Within DFT-LDA, cubic LiHfPtIn [F-43m] (at the lattice parameters of LiHfPtAl) is found to have a theoretical smallest direct gap of 2.132 eV.

TiMoSi4 [C2/m] was studied in DFT (PBEsol), where its density of states within about 0.2 eV of the Fermi level equals 0.327 states/eV per atom, its Drude plasma energy (mean over directions) equals 4.681 eV and its resistivity times mean free path, ρλ (mean over directions) equals 13.93 10⁻¹⁶ Ω m².

Within PET-OMat-S (machine-learned potential), hexagonal SnFe3Ge2 [P6/mmm] is found to have a volume of 15.4 Å³ per atom.

D022 TaNi3 [I4/mmm] (-2.4% biaxial strain in the (001) plane) was studied in EAM (force field), where its lowest optical phonon at the zone centre (negative if imaginary) equals 142.1 cm⁻¹.

orthorhombic Sr2ZnCdC4N8 [Amm2] was studied in r2SCAN meta-GGA, where its hole mass (harmonic mean over directions) equals 1.629 m_e and its highest zone-centre vibration of the computed cell equals 2238 cm⁻¹.

tetragonal SrAu2ZnGa [I-4m2] was studied in r2SCAN meta-GGA, where its volume equals 21.5 Å³ per atom.

SeO2 [Pmc21] was studied in PET-OMAD-S+D3(BJ) (machine-learned potential), where its volume equals 13.5 Å³ per atom. As measured, SeO2 (P42/mbc) has a volume of 14.75 Å³/atom (286 K, diffraction).

monoclinic Sc6BiSbPS3 [C2] was studied in HSE06 hybrid DFT, where its theoretical band gap equals 0.00 eV.

cubic Ba3AlO [Pm-3m] was studied in TM, where its density of states within about 0.2 eV of the Fermi level equals 0.995 states/eV per atom.

monoclinic VW2N3 [Cm] was studied in HISS+SOC, where its density of states within about 0.2 eV of the Fermi level equals 0.425 states/eV per atom.

rhombohedral Ca2AsI [R3m] was studied in DFT (PBEsol), where its energy of formation equals -1.45 eV per atom.

tetragonal CsMg4P3 [P4/mmm] was studied in DFT (PBEsol), where its lowest optical phonon at the zone centre (negative if imaginary) equals 40.98 cm⁻¹, its mean electronic relative permittivity equals 6.815 and its long-wavelength refractive index (mean over directions) equals 2.611.

Within PET-MAD-S 1.6+D3(BJ) (machine-learned potential), B2ClBr5 [Pm] (remark: without LO-TO splitting) is found to have a top optical phonon of 879 cm⁻¹.

Within DFT-LDA, cubic SrAl2O4 [Fd-3m] (remark: doubtful: it includes the strain energy of another functional's geometry) is found to have an energy of formation of -3.16 eV per atom. Experiment gives SrAl2O4 (P21) a formation enthalpy of -554.98 kcal/mol (298 K).

Ge2SnS2Se4 [P3m1] was studied in rVV10, where its elastic constant C44 equals 7.44 GPa and its Poisson's ratio (Hill average) equals 0.322.

monoclinic La4S2TeSeH4 [C2/m] ((001) in-plane biaxial strain of +1.6%) was studied in mBEEF, where its energy relative to the unstrained cell equals 4.250 meV/atom and its mean in-plane stress, positive in tension equals 2.235 GPa.

Within r2SCAN meta-GGA, monoclinic InAl2GaAs2Sb2 [Pm] (+1.5% biaxial (010) strain at constant perpendicular cell length) is found to have an energy relative to the unstrained cell of 5.452 meV/atom and a mean in-plane stress, positive in tension of 2.065 GPa.

Sc2NiZnSi2 [Pmm2] was studied in PET-OMat-S (machine-learned potential), where its shear modulus (Hill average) equals 70.81 GPa, its Young's modulus (Hill average) equals 173.4 GPa, its Poisson's ratio (Hill average) equals 0.224, its longitudinal speed of sound in a polycrystal equals 6.512 km/s, its transverse speed of sound in a polycrystal equals 3.882 km/s and its elastic Debye temperature equals 508.6 K.

Within vdW-DF-cx, trigonal TiPb2S3Se3 [P3m1] (at the lattice parameters of TiSn2S3Se3) is found to have a density of states within about 0.2 eV of the Fermi level of 0.267 states/eV per atom.

Pb2CdS3 [Immm] (+3% biaxial strain in the (001) plane) was studied in HSE06 hybrid DFT (remark: without LO-TO splitting), where its top optical phonon equals 229 cm⁻¹.

Within DFT (PBEsol), rhombohedral Mg2HfTiO6 [R3] is found to have a volume of 10.7 Å³ per atom.

Within r2SCAN meta-GGA, orthorhombic Zr2MnCo6Sn3 [Immm] is found to have a volume of 14.7 Å³ per atom.

tetragonal Si5C [I-4m2] (at the lattice parameters of Ge5C) was studied in r2SCAN meta-GGA, where its mean distance to the nearest neighbour equals 2.272 Å and its mean distance from the Si site to its 4 nearest neighbours equals 2.340 Å.

Within r2SCAN meta-GGA, tetragonal WRu3Al2 [P4/mmm] is found to have a lowest optical phonon at the zone centre (negative if imaginary) of 108.6 cm⁻¹.

rhombohedral RbAg2RhF6 [R-3] was studied in WC, where its mean electron mass equals 0.54 electron masses.

Within DFT-LDA, monoclinic CoNiCu4 [P2/m] is found to have a net moment of 0.26 μB per atom.

cubic CaTe [Pm-3m] (1.5 GPa) was studied in DFT (PBEsol), where its theoretical band gap equals 0.00 eV. When CaTe (Fm-3m) at ambient pressure is measured, the optical gap is 4.1 eV.

Within HSE06 hybrid DFT, CaPdN [P4/mmm] is found to have a density of states within about 0.2 eV of the Fermi level of 0.431 states/eV per atom and a mean Fermi velocity of 5.959 10⁵ m/s.

monoclinic BaSr2Pb3S6 [C2/m] was studied in r2SCAN meta-GGA, where its volume equals 28.2 Å³ per atom.

purple plague (AuAl2) [Fm-3m] was studied in SOGGA, where its density of states within about 0.2 eV of the Fermi level equals 0.302 states/eV per atom and its mean Fermi velocity equals 10.95 10⁵ m/s.

L12 VRh3 (+1.5% uniaxial deformation along [111]) was studied in PBEsol+DMFT, where its largest lasting moment of a d shell in the paramagnet equals 0.128 μB, its largest instantaneous moment of a d shell equals 1.863 μB and its mass enhancement of the quasiparticles equals 1.204.

monoclinic CdHgSeTe [Pm] (+0.8% uniaxial deformation along [001]) was studied in N12, where its lowest optical phonon at the zone centre (negative if imaginary) equals 23.69 cm⁻¹.